Calculated properties

With r2SCAN meta-GGA, we obtain for orthorhombic Sr2AgO3 (space group Immm) a bulk modulus of 98 GPa.
With r2SCAN meta-GGA, we obtain for trigonal CaBeAlSiSb (space group P3m1) a bulk modulus of 62 GPa.
With r2SCAN meta-GGA, we obtain for orthorhombic Y2Ti3O9 (space group Pnma) a bulk modulus of 184 GPa.
Calculations on stibnite Sb2S3 (space group Pnma) with r2SCAN+rVV10 yield a bulk modulus of 29 GPa. Experimentally, it has a bulk modulus of 27.2 GPa (300 K, synchrotron powder XRD).
Calculations on indium monoarsenide with r2SCAN+rVV10 yield a bulk modulus of 60 GPa. Experiment gives it a bulk modulus of 58 GPa (300 K).
With r2SCAN+rVV10, we obtain for InAl2Sb3 (space group Imm2) a bulk modulus of 54 GPa.
With r2SCAN+rVV10, we obtain for rhombohedral sodium metaniobate (space group R3c) a bulk modulus of 126 GPa. In experiments on NaNbO3 (Pbcm), the bulk modulus is 157.5 GPa (298 K).
Calculations on trigonal lanthanum oxytelluride (space group P-3m1) with r2SCAN meta-GGA yield a bulk modulus of 85 GPa.
Calculations on monoclinic Ir5Se8 (space group C2/m) with r2SCAN+rVV10 yield a bulk modulus of 93 GPa.
Calculations on monoclinic Tl2In4GeSe8 (space group P2_1) with r2SCAN meta-GGA yield a bulk modulus of 16 GPa.
With r2SCAN meta-GGA, we obtain for hexagonal Hf3Ti2B8Sb (space group P-6m2) a bulk modulus of 218 GPa.
With r2SCAN meta-GGA, we obtain for MgCdZn2As4 (space group P21) a bulk modulus of 61 GPa.